Computed values

We ran HSE06 on the (100) surface of AgTlI2 in I4/mcm (12.3 Å film) and found that its calculated band gap is 2.27 eV.
We ran r2SCAN50 on SnLiRbCl6 in P312, trigonal and found that its calculated band gap is 7.52 eV.
We ran vdW-DF2 on a (100) slab of Ga2AgLa8 in C2/m, monoclinic (18.1 Å film) and found that its calculated band gap is 0.00 eV.
We ran DD-r2SCANH on MgCdSe2 in P-4m2 and found that its calculated band gap is 3.07 eV.
We ran HISS on a (101) slab of tetragonal CdAg2I4 in I-42m, tetragonal (22.7 Å film) and found that its calculated band gap is 3.54 eV.
When a (100) slab of TaHfSi in P4/nmm, tetragonal (9.5 Å film) is calculated with rev-vdW-DF2, the calculated band gap is 0.00 eV.
We ran r2SCAN+SOC on the (0001) surface of Rh3In4 in R-3m (7.2 Å film) and found that its calculated band gap is 0.00 eV.
When a (10-10) slab of AgZr2Sc6 in P-62m, hexagonal (7.3 Å film) is calculated with r2SCAN, the calculated band gap is 0.00 eV.
We ran HSE06+D3(BJ) on a freestanding sheet of NbS2 in P-6m2, hexagonal (1 layer) and found that its calculated band gap is 0.00 eV. When bulk NbS2 (phase not stated) is measured, the band gap is 0 eV (a metal, no gap).
When ordered SrCaSi0.75Ge0.25 in I4mm, tetragonal is calculated with LDA, the calculated band gap is 0.27 eV.
We ran r2SCAN+SOC on NbHf4C5 in I4/m, tetragonal and found that its calculated band gap is 0.00 eV.
When Zr3S5Te in R3 is calculated with v2-sregTM, the calculated band gap is 0.82 eV.
When a sheet of epsilon-InSe in P-6m2 (2 layers) is calculated with rev-vdW-DF2, the calculated band gap is 0.89 eV. In the lab, InSe (P-6m2) shows an optical gap of 1.9 eV (film, 2 layers, 300 K, photoluminescence).
When a (11-20) slab of ordered ScTe0.5Se0.5 in P-6m2, hexagonal (5.8 Å film) is calculated with r2SCAN+SOC, the calculated band gap is 0.00 eV.
When a (100) slab of Ag4Sr in I4/mmm, tetragonal (8.6 Å film) is calculated with HISS+SOC, the calculated band gap is 0.00 eV.
When a (100) slab of FeSnMgF6 in C2, monoclinic (10.5 Å film) is calculated with HSE06, the calculated band gap is 3.80 eV.